Simulation summary

perovskite barium metastannate, starting from the Amm2 structure by PBEsol => lowest zone-center optical phonon frequency (negative if imaginary) 126.4 cm⁻¹
arsenous iodide (AsI$_3$), atomically thin sheet, +2% in-plane biaxial strain by PBE+D3(BJ) => ionization potential (IP) 6.31 eV
ZnCdSSe (Pm, #6) by HSE06@PBE => computed lowest direct bandgap 1.837 eV [experiment: Cd0.5Zn0.5S0.5Se0.5 (wurtzite, P63mc): band gap = 2.45 eV (film, 300 K, optical transmission)]
ScAl3O6 (P-3m1), at 8 GPa by PBE => relative volume variation -3.613 %
BaNiO3-type barium zirconium selenide by r2SCAN+SOC (remark: doubtful: it includes the strain energy of another functional's geometry) => heat of formation -1.88 eV per atom
InAlSb$_2$ (R3m, #160) by PET-OMat-S (machine-learned potential) => V/N 33.3 Å³/atom
rock-salt indium mononitride (Fm$\bar{3}$m, #225), under biaxial strain of -1.5% in the (001) plane by MS2 => strain energy per atom 7.877 meV/atom, avg. in-plane stress (+ = tension) -6.137 GPa
H$_2$TaNbO$_6$ (C2/c, #15) by PW91 => computed band gap 3.58 eV